Simulation summary

crystal  space group  system  functional  remark  result  lab value
Ti2GaC  R3m  +2% [1-100] uniaxial strain  rev-vdW-DF2  -  density of electronic states g(E) within roughly 0.2 eV on either side of the Fermi level 0.343 states/eV per atom; mean Fermi speed 4.224 10⁵ m/s  -
ScPtCuAl  F-43m  -  hybrid DFT (HSE06)  -  compression modulus 139 GPa  -
Mo2WPt6Cu3  Cmmm  -1% biaxial strain in the (001) plane  PET-OMat-S (machine-learned potential)  -  E(ε) − E(0) 2.907 meV per atom; average in-plane stress (σxx + σyy)/2 (tensile > 0) -3.309 GPa  -
Sr2CuMnO3Se  P4/nmm  -  vdW-DF-C09  -  density of electronic states g(E) within roughly 0.4 eV on either side of the Fermi level 0.221 states/eV per atom; spin polarization around the Fermi energy 68.78 %; maximum local spin moment 3.477 Bohr magnetons  ordered moment = 3.76 μB (for Mn, neutron powder diffraction)
CaY2ZrO6  R3  [0001], [11-20] shear strain component = +6.75%  SevenNet-0+D3(BJ) (machine-learned potential)  -  E(ε) − E(0) 11.53 meV per atom; τ_shear 3.862 GPa  -
wurtzite GeC  P6_3mc  under biaxial strain of -0.75% in the (0001) plane  DFT-PBEsol  without LO-TO splitting  highest Γ-point phonon frequency 760 cm^-1  -
He  Im-3m  -  evGW0@r²SCAN  -  calculated bandgap 28.1 eV  -
alpha-Na2CO3  -  under biaxial strain of -1% in the (0001) plane  GW (G0W0 from PBE)  -  calculated smallest direct gap 5.941 eV  -